Q: What does DFT (PBEsol) give for ordered Pd2Ge0.5Si0.5 [P-6m2] (external pressure of 6 GPa)?
A: The volume is 14 Å³ per atom.

Task: estimate the DFT (PBEsol) result for AsNY2 [P3m1].
Answer: volume 24 Å³ per atom

Q: What does SevenNet-l3i5 (machine-learned potential) give for ordered Ge0.1Si0.9 [I-4m2] (+0.8% uniaxial deformation along [100])?
A: The volume is 21 Å³ per atom.

Q: What does MACE-MPA-0 (machine-learned potential) give for vanadium trioxide [Pnma]?
A: The volume is 10 Å³ per atom.
Experimentally, V2O3 (R-3c) has a volume of 9.88 Å³/atom (diffraction).

Q: What does rev-vdW-DF2 give for Mo2STe3 [P3m1]?
A: The volume is 23 Å³ per atom.

Task: estimate the r2SCAN meta-GGA result for BMn3N3 [P4/mmm] (remark: doubtful).
Answer: volume 10 Å³ per atom

Task: estimate the CHGNet 0.3.0 (machine-learned potential) result for LaAg [Pm-3m].
Answer: volume 28 Å³ per atom
When it is measured, the volume is 26.58 Å³/atom (diffraction).

Q: What does DFT (PBE) give for AlCu [Pmmn] ((010) biaxial strain, ε = +3.6%)?
A: The volume is 14 Å³ per atom.
Experiment gives unstrained AlCu (C2/m) a volume of 14.03 Å³/atom (diffraction).

Task: estimate the DFT-LDA result for Si4Ta5TiZr2 [Cmm2] (-2% uniaxial deformation along [010]).
Answer: volume 16 Å³ per atom

Q: What does DFT (PBEsol) give for HgSSeZn [R3m] (-1% uniaxial deformation along [0001])?
A: The volume is 24 Å³ per atom.

Task: estimate the DFT-LDA result for AsBrCoZn [R3m].
Answer: volume 19 Å³ per atom

Task: estimate the DFT (PBEsol) result for 6H-carborundum ((0001) biaxial strain, ε = -2%).
Answer: volume 10 Å³ per atom
Experimentally, unstrained SiC (6-layer polytype, P63mc) has a volume of 10.36 Å³/atom (diffraction).